Q: What does r2SCAN+D3(BJ) give for ZrSn2S3Se3 (P3m1) (+0.75% uniaxial strain along [11-20]) (remark: without LO-TO splitting)?
A: The highest Γ-point phonon frequency is 331 cm^-1.

Q: What does MACE-MPA-0 (machine-learned potential) give for orthorhombic CuRhZr4 (Cmmm, no. 65) (remark: without LO-TO splitting)?
A: The highest Γ-point phonon frequency is 197 cm^-1.

Q: What does rigid-ion Morse (force field) give for ilmenite-type MgGeO3 (R-3, no. 148) (+3% biaxial strain in the (10-10) plane, other dimensions held) (remark: without LO-TO splitting)?
A: The highest Γ-point phonon frequency is 818 cm^-1.
As measured, unstrained MgGeO3 (R-3) has a highest zone-centre phonon of 719 cm⁻¹ (powder, 293 K, Raman spectroscopy).

Q: What does rVV10 give for TiZrTaSe6 (P3m1) (+0.75% biaxial strain in the (0001) plane) (remark: without LO-TO splitting)?
A: The highest Γ-point phonon frequency is 272 cm^-1.

Q: What does PET-MAD-S 1.6 (machine-learned potential) give for In2Ga2PAs3 (P3m1) (at 6 GPa) (remark: without LO-TO splitting)?
A: The highest Γ-point phonon frequency is 356 cm^-1.

Task: estimate the PET-OMat-S (machine-learned potential) result for orthorhombic Pt4LaCa (Immm, no. 71) (remark: without LO-TO splitting).
Answer: highest Γ-point phonon frequency 191 cm^-1

Q: What does PBEsol give for monoclinic B4N3P (Pm, no. 6) (remark: without LO-TO splitting)?
A: The highest Γ-point phonon frequency is 1079 cm^-1.

Task: estimate the r2SCAN result for tetragonal Co2RuFeZr2Sc2 (I4mm, no. 107) (+1.2% biaxial strain in the (001) plane) (remark: without LO-TO splitting).
Answer: highest Γ-point phonon frequency 308 cm^-1